formula; space group; system; method; theoretical E_g (direct) [eV]; measured
SnSi3C4; P3m1; -; GW (G0W0 from PBE); 3.410; -
ScYAl2O6; P-3m1; under biaxial strain of -2% in the (0001) plane; PBEsol0; 6.590; -
YTaO4; P-4m2; at 4.5 gigapascals; DFT (PBE); 2.885; YTaO4 (C2/c) at ambient pressure: band gap 5.0 eV (transmittance)
Cd2Zn2S3Se; P3m1; +2.4% uniaxial strain along [1-100]; HSE06@PBE; 1.587; -
ScCuF4; R-3m; -; DFT (LDA); 0.638; -
wurtzite LiF; -; under biaxial strain of +2% in the (0001) plane; WC; 7.426; unstrained LiF (rock salt, Fm-3m): band gap 13.7 eV (mostly low-temperature values)
Na2LiF3; P-3m1; under biaxial strain of +1% in the (0001) plane; HSE06@PBE; 8.665; -
Al3PAs2; P3m1; -; PBE+D3(BJ); 2.195; -
GeBiSbTe4; -; two-dimensional crystal; hybrid DFT (HSE06); 0.890; -
PbSiO3; R32; -; hybrid DFT (HSE06); 1.702; -
Sb2S3; -; two-dimensional crystal, uniaxial strain of -2% in the sheet plane, transverse to the shortest primitive vector; hybrid DFT (HSE06); 1.850; -
WMo3Se8; Pmm2; uniaxially strained by +1.5% along [100]; HSE06@PBE; 1.563; -
In2GeSnO7; Cm; -; HSE06@PBE; 3.480; -
ScAlBN3; P3m1; in the GaAlBN3 lattice; DFT (PBE); 2.016; -
Al3P2Sb; P3m1; -; hybrid DFT (HSE06); 1.355; -
PbAlS2F; P4/mmm; -; HSE06@PBE; 1.305; -
LaYSc2O6; I-42m; (110) biaxial strain, ε_∥ = +1.5%, ε_⊥ = 0; rSCAN; 3.584; -
Al5PAs4; Cm; in the Ga5PAs4 lattice; DFT (PBEsol); 1.788; -
GaAlN2; C2/m; -; HSEsol; 3.559; -
NaBiTi2O6; P4mm; under biaxial strain of +1.5% in the (001) plane; hybrid DFT (HSE06); 3.956; unstrained Na0.5Bi0.5TiO3 (alloy, R3c): optical gap 3.03 eV (ceramic, UV-visible)
CaCl2; R-3m; in the CdCl2 lattice; HSE06@PBE; 7.366; unstrained CaCl2 (Pnnm): band gap 10.5 eV (single crystal, XPS and quantum yield)
InScO3; P63/mmc; -1% biaxial strain in the (0001) plane; WC; 2.429; -
rock-salt SrTe; Fm-3m; +3% biaxial strain in the (001) plane; GW (G0W0 from PBE); 3.733; unstrained SrTe (Fm-3m): smallest direct gap 3.6 eV (optical spectroscopy)
BaPbZr2O6; Pmm2; under biaxial strain of +3% in the (010) plane; DFT (PBE); 3.543; -